Simulation summary

Q: What does PBEsol give for Ag2GeO3 [Cmc2_1] (on the lattice of Na2GeO3) (remark: doubtful)?
A: The density of states within about 0.4 eV of the Fermi level is 0.062 states/eV per atom.

Q: What does LDA give for rock-salt AsSc (-1% biaxial strain in the (001) plane)?
A: The density of states within about 0.2 eV of the Fermi level is 0.138 states/eV per atom, the energy relative to the unstrained cell is 3.289 meV/atom and the mean in-plane stress, positive in tension is -2.703 GPa.

Task: estimate the PBE result for ordered LiTa0.5Nb0.5O3 [R3] (at 5 GPa).
Answer: volume 10.9 Å³ per atom

Task: estimate the GFN1-xTB (tight binding) result for VC [P63/mmc] (started as NiAs type).
Answer: volume 8.9 Å³ per atom
In experiments on VC (Fm-3m), the volume is 9.14 Å³/atom (diffraction).

Task: estimate the Tersoff (force field) result for GeSi2 [P3m1] (-2% uniaxial strain along [0001]) (remark: without LO-TO splitting).
Answer: highest zone-center phonon 523 cm⁻¹

Q: What does PBE give for C3Ge2Si5 [I-4m2] (+1.2% uniaxial strain along [001]) (remark: doubtful)?
A: The energy relative to the unstrained cell is 1.050 meV/atom.

Task: estimate the GW (G0W0@PBEsol) result for InAl3O6 [R3].
Answer: calculated smallest direct gap 5.636 eV

Task: estimate the PET-OMat-S (machine-learned potential) result for FeMnNi9Pt [P3m1].
Answer: formation energy -0.09 eV per atom